{"compound": "BiAs", "space_group": "R3m", "system": "on the lattice of BiSb", "method": "vdW-DF-C09", "remark": "without LO-TO splitting", "highest phonon wavenumber at q = 0 (without LO–TO splitting) [cm^-1]": 141}
{"compound": "AuPd3In4", "space_group": "P3m1", "method": "MACE-MPA-0 (machine-learned potential)", "remark": "without LO-TO splitting", "highest phonon wavenumber at q = 0 (without LO–TO splitting) [cm^-1]": 178}
{"compound": "Ni2RuGe", "space_group": "Fm-3m", "method": "PBE", "remark": "without LO-TO splitting", "highest phonon wavenumber at q = 0 (without LO–TO splitting) [cm^-1]": 186}
{"compound": "PbGeBr6", "space_group": "P312", "method": "vdW-DF-C09", "remark": "without LO-TO splitting", "highest phonon wavenumber at q = 0 (without LO–TO splitting) [cm^-1]": 220}
{"compound": "stannite-type Cu2CdSnSe4", "system": "-2.4% biaxial strain in the (001) plane, other dimensions held", "method": "PBEsol", "remark": "without LO-TO splitting", "highest phonon wavenumber at q = 0 (without LO–TO splitting) [cm^-1]": 241}
{"compound": "hcp Co", "space_group": "P63/mmc", "method": "CHGNet 0.3.0 (machine-learned potential)", "remark": "without LO-TO splitting", "highest phonon wavenumber at q = 0 (without LO–TO splitting) [cm^-1]": 168}
{"compound": "4H-ZnSe", "space_group": "P63mc", "method": "PET-OMAD-S (machine-learned potential)", "remark": "without LO-TO splitting", "highest phonon wavenumber at q = 0 (without LO–TO splitting) [cm^-1]": 234, "experiment": "ZnSe (zinc blende, F-43m): highest zone-centre phonon = 205 cm⁻¹ (powder, 300 K, Raman scattering)"}
{"compound": "K3W4O12", "space_group": "Im-3m", "method": "PET-OMAD-S (machine-learned potential)", "remark": "without LO-TO splitting", "highest phonon wavenumber at q = 0 (without LO–TO splitting) [cm^-1]": 804}
{"compound": "ordered In0.5Ga0.5Sb", "space_group": "R-3m", "method": "PET-MAD-S 1.6 (machine-learned potential)", "remark": "without LO-TO splitting", "highest phonon wavenumber at q = 0 (without LO–TO splitting) [cm^-1]": 117}
{"compound": "ordered K0.5Li0.5AuS", "space_group": "Amm2", "system": "-0.8% biaxial strain in the (001) plane", "method": "PBE", "remark": "without LO-TO splitting", "highest phonon wavenumber at q = 0 (without LO–TO splitting) [cm^-1]": 324}
{"compound": "SrPbCl4", "space_group": "R-3m", "system": "+3% uniaxial strain along [11-20]", "method": "PBE", "remark": "without LO-TO splitting", "highest phonon wavenumber at q = 0 (without LO–TO splitting) [cm^-1]": 173}
{"compound": "CsTlIBr", "space_group": "P4/mmm", "method": "PET-MAD-S 1.6 (machine-learned potential)", "remark": "without LO-TO splitting", "highest phonon wavenumber at q = 0 (without LO–TO splitting) [cm^-1]": 96}
{"compound": "H4NF Ih", "system": "+1% biaxial strain in the (0001) plane", "method": "r2SCAN", "remark": "without LO-TO splitting", "highest phonon wavenumber at q = 0 (without LO–TO splitting) [cm^-1]": 3181, "experiment": "unstrained H4NF (P63mc): highest zone-centre phonon = 2876 cm⁻¹ (powder, Raman spectroscopy)"}
{"compound": "ordered Hf0.5Ti0.5Si0.5Ge0.5", "space_group": "Pm", "method": "SevenNet-0 (machine-learned potential)", "remark": "without LO-TO splitting", "highest phonon wavenumber at q = 0 (without LO–TO splitting) [cm^-1]": 339}
{"compound": "CsLaHf2Se6", "space_group": "P-6m2", "method": "PET-OMat-S (machine-learned potential)", "remark": "without LO-TO splitting", "highest phonon wavenumber at q = 0 (without LO–TO splitting) [cm^-1]": 229}
{"compound": "CsCl-type ThP", "method": "PBEsol+SOC", "remark": "without LO-TO splitting", "highest phonon wavenumber at q = 0 (without LO–TO splitting) [cm^-1]": 208}
{"compound": "RhCoAl2", "space_group": "P4/mmm", "system": "+0.75% uniaxial strain along [100]", "method": "PBE", "remark": "without LO-TO splitting", "highest phonon wavenumber at q = 0 (without LO–TO splitting) [cm^-1]": 366}
{"compound": "Ge2Si", "space_group": "Imm2", "system": "at 4 GPa", "method": "PBEsol", "remark": "without LO-TO splitting", "highest phonon wavenumber at q = 0 (without LO–TO splitting) [cm^-1]": 423}
{"compound": "Cs2TlLaCl6", "space_group": "Fm-3m", "method": "RPBE", "remark": "without LO-TO splitting", "highest phonon wavenumber at q = 0 (without LO–TO splitting) [cm^-1]": 264}
{"compound": "anatase TiO2", "space_group": "I41/amd", "method": "RPBE", "remark": "without LO-TO splitting", "highest phonon wavenumber at q = 0 (without LO–TO splitting) [cm^-1]": 588, "experiment": "highest zone-centre phonon = 639 cm⁻¹ (anatase, powder, Raman)"}
{"compound": "ordered InTe0.125S0.125Se0.75", "space_group": "R3m", "system": "-3% biaxial strain in the (0001) plane, other dimensions held", "method": "PBE+D3(BJ)", "remark": "without LO-TO splitting", "highest phonon wavenumber at q = 0 (without LO–TO splitting) [cm^-1]": 278}
{"compound": "Tl3VSe4", "space_group": "I-43m", "method": "PBEsol", "remark": "without LO-TO splitting", "highest phonon wavenumber at q = 0 (without LO–TO splitting) [cm^-1]": 374, "experiment": "highest zone-centre phonon = 365.9 cm⁻¹ (300 K, Raman)"}
{"compound": "TiSi2-type RuAl2", "system": "-1% uniaxial strain along [100]", "method": "r2SCAN", "remark": "without LO-TO splitting", "highest phonon wavenumber at q = 0 (without LO–TO splitting) [cm^-1]": 482}
{"compound": "rock-salt HfN", "method": "RPBE", "remark": "without LO-TO splitting", "highest phonon wavenumber at q = 0 (without LO–TO splitting) [cm^-1]": 468}